Computed values

We ran r2SCAN meta-GGA on phosphorus at the nitrogen position (P$_{\mathrm{N}}$) (site 4 of 4) in trigonal VW$_4$CN$_4$ (space group #156) (1/16 substitution) and found that its a-axis lattice constant is 2.876 angstrom, its unit-cell edge length c is 14.19 angstrom, its mean distance between the dopant and its 6 nearest neighbours is 2.332 angstrom and its volumetric strain based on volume per atom is 2.431 %.

When lead at the gallium position (PbGa) in hexagonal LaGaAl (space group #194) (1/8 substitution) is calculated with r2SCAN meta-GGA, the a-axis lattice constant is 4.382 angstrom, the unit-cell edge length c is 9.058 angstrom, the mean distance between the dopant and its 3 nearest neighbours is 2.683 angstrom and the volumetric strain based on volume per atom is 1.577 %.

We ran r2SCAN meta-GGA on YPdZnGe2 (space group I-4m2) and found that its a-axis lattice constant is 4.095 angstrom and its unit-cell edge length c is 10.71 angstrom.

When As substituting for S in chalcopyrite CuInS2 (space group I-42d) (1 in 16) is calculated with r2SCAN meta-GGA, the a-axis lattice constant is 5.520 angstrom, the unit-cell edge length c is 11.22 angstrom, the mean distance between the dopant and its 4 nearest neighbours is 2.455 angstrom and the volumetric strain based on volume per atom is 0.777 %.

When iridium at the cobalt position (IrCo) (site 1 of 5) in trigonal Co$_5$NiCu$_4$ (space group #156) (6.67% Ir doping) is calculated with r2SCAN meta-GGA, the a-axis lattice constant is 2.493 angstrom, the unit-cell edge length c is 20.82 angstrom, the mean distance between the dopant and its 12 nearest neighbours is 2.551 angstrom and the volumetric strain based on volume per atom is 1.320 %.

When orthorhombic Te$_2$SeO$_7$ (space group #31) is calculated with r2SCAN+D3(BJ), the a-axis lattice constant is 8.608 angstrom, the b-axis length is 7.378 angstrom, the unit-cell edge length c is 4.792 angstrom, the calculated density is 4.869 g cm⁻³, the mean nearest-neighbour (NN) spacing is 1.775 angstrom and the mean interlayer d-spacing is 7.378 angstrom. Experimentally, Te2SeO7 (Pmn21) has a density of 4.85 g/cm³ (X-ray diffraction).

We ran DFT (PBEsol) on monoclinic BaH$_2$At (space group #8) and found that its a-axis lattice constant is 6.537 angstrom, its b-axis length is 6.569 angstrom and its unit-cell edge length c is 10.35 angstrom.

We ran r2SCAN meta-GGA on tetragonal Sr$_2$Rh$_4$InAs$_3$ (space group #115) and found that its a-axis lattice constant is 4.265 angstrom and its unit-cell edge length c is 10.60 angstrom.

We ran r2SCAN meta-GGA on rhombohedral Li$_3$TaSSe$_3$ (space group #160) and found that its a-axis lattice constant is 8.672 angstrom and its unit-cell edge length c is 11.06 angstrom.

When In3Bi3Se8 (space group R-3m) is calculated with r2SCAN meta-GGA, the a-axis lattice constant is 8.509 angstrom and the unit-cell edge length c is 20.44 angstrom.

When stannite copper cadmium germanium selenide (space group #121) is calculated with r2SCAN meta-GGA, the a-axis lattice constant is 5.777 angstrom, the unit-cell edge length c is 11.09 angstrom, the calculated density is 5.638 g cm⁻³, the mean nearest-neighbour (NN) spacing is 2.440 angstrom and the minimum interatomic distance is 2.407 angstrom. Experiment gives it a = 5.747, c = 11.051 Å (powder X-ray diffraction) and a density of 5.707 g/cm³ (stannite, 300 K, X-ray).

We ran r2SCAN meta-GGA on ZrRh6Al (space group P4/mmm) and found that its a-axis lattice constant is 5.488 angstrom, its unit-cell edge length c is 3.850 angstrom, its calculated density is 10.54 g cm⁻³, its mean nearest-neighbour (NN) spacing is 2.683 angstrom and its average nearest-neighbor distance around Al (CN = 12) is 2.703 angstrom.

When monoclinic KCu$_2$TaSe$_4$ (space group #6) is calculated with r2SCAN meta-GGA, the a-axis lattice constant is 5.674 angstrom, the b-axis length is 7.748 angstrom and the unit-cell edge length c is 9.974 angstrom.

We ran r2SCAN meta-GGA on copper at the iridium position (CuIr) in tetragonal CoIrSi$_4$ (space group #123) (1/4 substitution) and found that its a-axis lattice constant is 3.810 angstrom, its unit-cell edge length c is 5.659 angstrom, its mean distance between the dopant and its 8 nearest neighbours is 2.430 angstrom and its volumetric strain based on volume per atom is -0.750 %.

We ran r2SCAN meta-GGA on Te substituting for S (next to 2 Hf) in Sr2HfS4 (space group Pbam) (1 in 16) and found that its a-axis lattice constant is 7.418 angstrom, its b-axis length is 12.03 angstrom, its unit-cell edge length c is 4.017 angstrom, its mean distance between the dopant and its 2 nearest neighbours is 2.959 angstrom and its volumetric strain based on volume per atom is 2.491 %.

When HfTiCu2Ge4 (space group P4mm) is calculated with r2SCAN meta-GGA, the a-axis lattice constant is 3.724 angstrom and the unit-cell edge length c is 8.936 angstrom.